Computed values

Task: estimate the Boltzmann equation in r2SCAN result for AlTaO4 (aluminum tantalum oxide) (C2/m).
Answer: share of the lattice thermal conductivity that is tunnelling between modes at 300 K by the Boltzmann equation in r2SCAN 1.72 %, ratio of the best direction's lattice thermal conductivity to the worst's at 300 K by the Boltzmann equation in r2SCAN 1.53, lattice thermal conductivity in its worst direction at 300 K by the Boltzmann equation in r2SCAN 14.99 W/(m K), mean width of the phonons, as a share of their frequency, at 300 K by the Boltzmann equation in r2SCAN 1.34 % and mean lattice thermal conductivity in r2SCAN at 300 K 17.8 W/(m K)
Experiment gives it a thermal conductivity of 3.9 W/(m K) (polycrystal, 94.5% dense, 298 K, laser flash with DSC heat capacity).

Task: estimate the Boltzmann equation in r2SCAN result for Ca2ZnO3 (Cmc21).
Answer: share of the lattice thermal conductivity that is tunnelling between modes at 300 K by the Boltzmann equation in r2SCAN 3.17 %, ratio of the best direction's lattice thermal conductivity to the worst's at 300 K by the Boltzmann equation in r2SCAN 2.27, lattice thermal conductivity in r2SCAN at 300 K in the worst direction 7.80 W/(m K), mean width of the phonons, as a share of their frequency, at 300 K by the Boltzmann equation in r2SCAN 2.07 % and mean lattice thermal conductivity at 300 K by the Boltzmann equation in r2SCAN 11.48 W/(m K)

Task: estimate the Boltzmann equation in r2SCAN result for RaMg2Sb2O8 (R-3).
Answer: share of the lattice thermal conductivity that is tunnelling between modes at 300 K by the Boltzmann equation in r2SCAN 22.84 %, ratio of the best direction's lattice thermal conductivity to the worst's at 300 K by the Boltzmann equation in r2SCAN 1.85, lattice thermal conductivity in its worst direction at 300 K by the Boltzmann equation in r2SCAN 1.03 W/(m K), mean width of the phonons, as a share of their frequency, at 300 K by the Boltzmann equation in r2SCAN 4.17 % and mean lattice thermal conductivity in r2SCAN at 300 K 1.62 W/(m K)

Task: estimate the Boltzmann equation in r2SCAN result for epsilon-In2S3.
Answer: share of the lattice thermal conductivity that is tunnelling between modes at 300 K by the Boltzmann equation in r2SCAN 6.08 %, ratio of the best direction's lattice thermal conductivity to the worst's at 300 K by the Boltzmann equation in r2SCAN 1.27, lattice thermal conductivity in its worst direction at 300 K by the Boltzmann equation in r2SCAN 3.50 W/(m K), mean width of the phonons, as a share of their frequency, at 300 K by the Boltzmann equation in r2SCAN 2.98 % and mean lattice thermal conductivity at 300 K by the Boltzmann equation in r2SCAN 3.82 W/(m K)

Q: What does Boltzmann equation in r2SCAN give for EuY2O4 (Fd-3m)?
A: The share of the lattice thermal conductivity that is tunnelling between modes at 300 K by the Boltzmann equation in r2SCAN is 3.27 % and the mean width of the phonons, as a share of their frequency, at 300 K by the Boltzmann equation in r2SCAN is 1.33 %.

Task: estimate the Boltzmann equation in r2SCAN result for BaIn2Sb4 (barium indium antimonide) (Pnma).
Answer: share of the lattice thermal conductivity that is tunnelling between modes at 300 K by the Boltzmann equation in r2SCAN 13.70 %, ratio of the best direction's lattice thermal conductivity to the worst's at 300 K by the Boltzmann equation in r2SCAN 3.03, lattice thermal conductivity in its worst direction at 300 K by the Boltzmann equation in r2SCAN 0.44 W/(m K), mean width of the phonons, as a share of their frequency, at 300 K by the Boltzmann equation in r2SCAN 2.05 % and mean lattice thermal conductivity in r2SCAN at 300 K 0.813 W/(m K)
Experiment gives it a thermal conductivity of 1.7 W/(m K) (298 K, total, ingot sample, p-type).

Task: estimate the Boltzmann equation in r2SCAN result for orthorhombic perovskite ScCrO3.
Answer: share of the lattice thermal conductivity that is tunnelling between modes at 300 K by the Boltzmann equation in r2SCAN 10.58 % and mean width of the phonons, as a share of their frequency, at 300 K by the Boltzmann equation in r2SCAN 2.13 %

Task: estimate the Boltzmann equation in r2SCAN result for Hf2TiO6 (hafnium titanium oxide) (P4_2/mnm).
Answer: share of the lattice thermal conductivity that is tunnelling between modes at 300 K by the Boltzmann equation in r2SCAN 7.58 %, ratio of the best direction's lattice thermal conductivity to the worst's at 300 K by the Boltzmann equation in r2SCAN 1.16, lattice thermal conductivity in its worst direction at 300 K by the Boltzmann equation in r2SCAN 7.11 W/(m K), mean width of the phonons, as a share of their frequency, at 300 K by the Boltzmann equation in r2SCAN 3.17 % and mean lattice thermal conductivity in r2SCAN at 300 K 7.5 W/(m K)